* HgPbSeTe (Cm, No. 8): r²SCAN shear modulus (Hill average) 8.93 GPa, Young's modulus (Hill average) 24.57 GPa, highest zone-centre vibration of the computed cell 184.6 cm⁻¹, Poisson's ratio (Hill average) 0.376, longitudinal speed of sound in a polycrystal 2.421 km/s, transverse speed of sound in a polycrystal 1.080 km/s
* AlN7Sc6 (Immm, No. 71), ε_biax = +0.8% in the (001) plane: r²SCAN (remark: without LO-TO splitting) top optical phonon 707 cm⁻¹
* PdTiZn2 (F-43m, No. 216): GGA-PBEsol elastic constant C44 87.37 GPa, Drude plasma energy (mean over directions) 2.986 eV, resistivity times mean free path, ρλ (mean over directions) 19.34 10⁻¹⁶ Ω m², Poisson's ratio (Hill average) 0.385
* TaW2B6 (R-3m), -1.5% uniaxial strain along [11-20], other dimensions held: r²SCAN+SOC theoretical band gap 0.00 eV
* AlN (Fm-3m), -0.8% uniaxial strain along [111]: r²SCAN volume 8.1 Å³ per atom [measured: unstrained AlN (P63mc): volume = 10.43 Å³/atom (diffraction)]
* As3B3GaSb (P3m1, No. 156): r²SCAN (remark: without LO-TO splitting) top optical phonon 663 cm⁻¹
* Ta4CuAg2 (Cmmm): HSE density of states within about 0.2 eV of the Fermi level 0.587 states/eV per atom, shear modulus (Hill average) 75.91 GPa, Young's modulus (Hill average) 200.3 GPa, Poisson's ratio (Hill average) 0.319, longitudinal speed of sound in a polycrystal 4.497 km/s, transverse speed of sound in a polycrystal 2.317 km/s
* BaSSe (Cmcm, No. 63): HSE06+D3 lattice constant a 4.350 Å, lattice constant b 19.33 Å, lattice constant c 4.343 Å, density 4.518 g/cm³, mean distance to the nearest neighbour 2.571 Å
* Ag4F3H (Pm-3m, No. 221): r²SCAN energy of formation -0.72 eV per atom
* VAl2 (Cmmm): r²SCAN-L volume 14.3 Å³ per atom
* CrMo3 (Immm, No. 71): r²SCAN longest distance from Mo to its first shell of neighbours 2.685 Å
* YInCu (I4mm): r²SCAN resistivity from phonons at 300 K (in the basal plane) 22.13 μΩ cm, resistivity from phonons at 300 K (along c) 31.86 μΩ cm, electron-phonon coupling constant λ 0.530, electrons' mean free path at 300 K 5.751 nm
* I4KRb2Tl (P2/m, No. 10): HSE volume 48.4 Å³ per atom
* AuFe4Hf (F-43m, No. 216): r²SCAN net moment 1.54 μB per atom
* AuBr3CsRb3 (Amm2, No. 38): PET-OMat-S (machine-learned potential) energy of formation -1.48 eV per atom
* AlCo2Ta (Fm-3m, No. 225), uniaxial strain ∥ [110]: -2.25%: GGA-PBEsol (remark: without LO-TO splitting) top optical phonon 344 cm⁻¹
* wurtzite SeZn, ε_biax = -4.5% in the (10-10) plane: PBEsol+D3(BJ) energy relative to the unstrained cell 33.34 meV/atom, mean in-plane stress, positive in tension -5.532 GPa
* ErFe2Si2 (I4/mmm), -1% biaxial strain in the (001) plane: GGA-PBEsol (remark: doubtful) density of states within about 0.2 eV of the Fermi level 2.109 states/eV per atom, energy relative to the unstrained cell -18.18 meV/atom
* Ba2LuSbO6 (Fm-3m): r²SCAN0 theoretical smallest direct gap 6.594 eV
* BaMgSe2 (P63/mmc): MACE-MPA-0 (machine-learned potential) energy of formation -1.54 eV per atom
* AsNbRu (F-43m, No. 216): PET-MAD-S 1.6 (machine-learned potential) longitudinal speed of sound in a polycrystal 5.505 km/s, transverse speed of sound in a polycrystal 2.729 km/s, elastic Debye temperature 350.5 K
* Al2Cu4HfTi (P-6m2, No. 187): GGA-PBEsol energy of formation -0.31 eV per atom
* CuAl2-type NiTa2, ε_biax = +2% in the (100) plane: mBEEF volume 15.3 Å³ per atom [measured: unstrained NiTa2 (I4/mcm): volume = 15.55 Å³/atom (diffraction)]
* CuSb2Zn (Amm2, No. 38): r²SCAN theoretical band gap 0.00 eV
* Br4Cs2I2Te (I4/mmm, No. 139): GGA-PBEsol mean electron mass 0.32 electron masses
* ordered Sn0.5Ge0.5O2 (I-4m2, No. 119), at 20 GPa: HSE theoretical smallest direct gap 4.935 eV
* CdMgTe4Zn2 (R3m, No. 160): GGA-PBEsol elastic constant C13 28.18 GPa, elastic constant C33 78.01 GPa, elastic constant C44 14.32 GPa, Poisson's ratio (Hill average) 0.327, longitudinal speed of sound in a polycrystal 3.544 km/s, transverse speed of sound in a polycrystal 1.798 km/s
* CuHfPd3Zn (R3m, No. 160), same cell size and shape as HfMn3CuZn: HSE lowest optical phonon at the zone centre (negative if imaginary) -128.8 cm⁻¹
* Pt2Se5TeTi (Cm, No. 8), at 3 GPa: rVV10 density of states within about 0.2 eV of the Fermi level 0.224 states/eV per atom
* AlSiTa4 (I422, No. 97): r²SCAN-L density of states within about 0.4 eV of the Fermi level 0.600 states/eV per atom
* GaMg (P-6m2, No. 187): GGA-PBEsol elastic Debye temperature 248.9 K
* DyAg3Ga2 (P6/mmm), on the lattice of DyCu3Ga2: PBEsol+SOC theoretical band gap 0.00 eV